Computed values

ordered W0.25Mo0.75Te2 [Imm2, No. 44], +1% strain along [100], no Poisson relaxation; GGA-PBE; calculated direct band gap 0.934 eV
Al2 Ga2 Ge1 O8 [C2/m, No. 12], P = 6 GPa; HSE06@PBE; calculated direct band gap 5.249 eV
Ge1 S2 Se2 Sn1, 2D slab, -2% uniaxial strain along the shortest lattice vector; HSE06@PBE; calculated direct band gap 1.016 eV
Al1 Ga1 In1 N3 [Cmc21, No. 36], (010)-plane biaxial strain: +0.5%; HSE06@PBE; calculated direct band gap 2.557 eV
Mo1 Se1 Te1 [P-6m2, No. 187], (0001)-plane biaxial strain: +2%; HSE06@PBE; calculated direct band gap 0.933 eV
Mo1 S1 Te1 [R3m, No. 160]; HSE06@PBE; calculated direct band gap 1.831 eV
Ge3 Se2 Sn1 Te2 [Pm, No. 6], (001)-plane biaxial strain: -1%; HSE06@PBE; calculated direct band gap 0.770 eV
Sn2ZrTiO6 [Amm2]; PW91; calculated direct band gap 1.543 eV
rutile GeO2 [P42/mnm], at 10 GPa; GW (G0W0@PBE); calculated direct band gap 3.926 eV [experiment: GeO2 (rutile, P42/mnm) at ambient pressure: band gap = 4.6 eV]
vacancy-ordered double perovskite cesium tellurium chloride [Fm-3m, No. 225], P = 3 GPa; GW (G0W0@PBE); calculated direct band gap 4.018 eV
ordered Ge0.5Si0.5O2 [Cmmm, No. 65], (001)-plane biaxial strain: +1.5%; HSE06@PBE; calculated direct band gap 4.845 eV
β-quartz silica, +1.5% [1-100] uniaxial strain; GGA-PBE; calculated direct band gap 5.794 eV [experiment: unstrained SiO2 (P42/mnm): optical gap = 8.75 eV (single crystal, 290 K, optical absorption threshold)]
cubic indium germanate, (001)-plane biaxial strain: +3.6%; PBE+D3(BJ); calculated direct band gap 0.683 eV [experiment: unstrained In2Ge2O7 (C2/m): band gap = 4.43 eV]
As1 B1 In1 N1 [P-6m2, No. 187]; PBE0@PBE; calculated direct band gap 1.689 eV
4H-silicon [P63/mmc, No. 194]; HSE; calculated direct band gap 2.014 eV [experiment: Si (phase not stated): smallest direct gap = 3.4 eV (4 K)]
ordered MoSe0.75Te1.25 [P3m1, No. 156], [1-100], [0001] shear strain component = +3.38%; GLLB-SC; calculated direct band gap 0.828 eV
Hf1 S1 Se1 [P3m1, No. 156]; PBE0; calculated direct band gap 3.139 eV
scheelite-type silver pertechnetate; RPBE; calculated direct band gap 1.576 eV
ordered Sn0.5Si0.5O2 [Cmmm, No. 65], (100)-plane biaxial strain: -3%; HSE06@PBE; calculated direct band gap 4.543 eV
Sc2GaY2N5 [I4/mmm], -0.5% uniaxial strain along [100]; LAK; calculated direct band gap 0.923 eV
ordered Ga0.5Al0.5N [P3m1, No. 156], (0001)-plane biaxial strain: -2.4%; GW (G0W0@LDA); calculated direct band gap 4.266 eV
Al1 B1 N2 [Pmmn, No. 59], P = 6 GPa; PBE0@PBE; calculated direct band gap 5.787 eV
Cu2GaAlS4 [I-4]; PBEsol+D3; calculated direct band gap 1.573 eV
tin disulfide, 2D slab, under an in-plane biaxial strain of +1.5%; HSE06@PBE; calculated direct band gap 2.590 eV
Hg2 S4 Se1 Zn3 [R3m, No. 160], using the Cd2Zn3S4Se cell parameters; HSE; calculated direct band gap 1.411 eV
wurtzite aluminum nitride, (10-10)-plane biaxial strain: -1.6%; revPBE; calculated direct band gap 4.317 eV [experiment: unstrained AlN (P63mc): band gap = 6.02 eV (298 K, direct)]
cubic calcium hafnate, P = 9 GPa; HSE06@PBE; calculated direct band gap 5.943 eV
Cl2 Se1 Sr2 [Ibam, No. 72]; HSE06@PBE; calculated direct band gap 3.732 eV
beta-sodium disulfide; HSE06@PBE; calculated direct band gap 2.329 eV
Sn2S3Se [P3m1]; HSE06@PBE; calculated direct band gap 1.751 eV
Ca1 O6 Sr1 Zr2 [P4/mmm, No. 123]; GGA-PBE; calculated direct band gap 3.351 eV
delta-MgB2H8, (100)-plane biaxial strain: -0.5%; GGA-PBEsol; calculated direct band gap 5.096 eV